DFT results

compound  symmetry  theory  result  experiment
intermetallic LiBa$_2$Pd$_4$Bi$_3$  P$\bar{4}$m2, tetragonal  r²SCAN+rVV10  electrons per atom (filled shells, Bi 6p) 3.8; band centre from the Fermi level (filled shells, Bi 6p) -2.79 eV  -
barium tungsten nitride BaWN$_3$  P1, triclinic  r2SCAN meta-GGA  distance to the next valence band 0.68 eV  -
Z phase (CrNbN)  -  r2SCAN meta-GGA  states at the Fermi level per eV per atom of its element (Cr 3d) 0.54; states at the Fermi level per eV per atom of its element (Nb 4d) 0.58; states at the Fermi level per eV per atom of its element (N 2p) 0.069  -
gamma-In$_2$Se$_3$  -  r²SCAN+rVV10  gap slope with pressure -12.4 meV/GPa; calculated gap slope with log volume 0.34 eV; calculated least direct gap slope with log volume 0.34 eV; hydrostatic bulk modulus 27.7 GPa  bulk modulus 28.2 GPa (powder, synchrotron X-ray diffraction to 3 GPa)